Simulation summary

Crystal  Symmetry  Functional  Volume [Å³/atom]  measured
Y3BiTe2  Immm  r2SCAN+rVV10  30  -
BaBi8O  P-3m1  r²SCAN  35  -
SnC2NH8I3  Pm  optB86b-vdW  18  -
Mn2FeN3  I4/mmm, #139  r²SCAN  9  -
Ca4Ti2Ta3N9  P2/m, #10  GGA-PBEsol  11  -
La2InH  P4/nmm, #129  LDA  24  -
BeAl2S4  Fd-3m, #227  r2SCAN+rVV10  16  -
NaMgH3  Pnma, #62  HSE06+D3  10  volume = 11.39 Å³/atom (diffraction)
Pt2HfS4  I4_1/a, #88  r2SCAN+rVV10  18  -
Li2Pb2Te3  R-3m  r2SCAN+rVV10  30  -
GeMo4Se8  F-43m, #216  r2SCAN+rVV10  20  -
Ir2Pt6BeSi3  P-4m2  r²SCAN  15  -
RhIr3S6  R3  HSE  16  -
Sr2AuSi3  Fmmm, #69  r²SCAN  24  -
CaCo2O4  P2/m  r²SCAN  11  -
VMn2Co3Ge3  Ima2, #46  r²SCAN  13  -